Simulation summary

orthorhombic CuGeO3 (space group #51) was studied in revPBE0 (remark: not the ground state), where its calculated maximum bandgap in the neighbourhood of the Fermi energy equals 4.171 eV, its calculated E_LUMO − E_HOMO equals 4.171 eV and its max. atomic spin moment ms equals 0.779 Bohr magnetons. Experimentally, it has a band gap of 3.5 eV (orthorhombic chain germanate, optical absorption).

The (110) surface of Hf5Mn4Ru (space group P4/mmm) (8.9 Å film) was studied in HSE06, where its calculated band-gap energy equals 0.00 eV.

A neutral La-site vacancy (site 1 of 2) in NaLa2TaO6 (space group #146) (periodic cell with 30 atoms) was studied in B3PW91, where its net spin magnetic moment per cell equals 3 Bohr magnetons.

A film with its surfaces parallel to the (110) planes of Fe4PtNi (ca. 8 Å thick, in the ordered crystal's own setting) was studied in HSE06, where its net spin moment equals 2.29 Bohr magnetons per atom.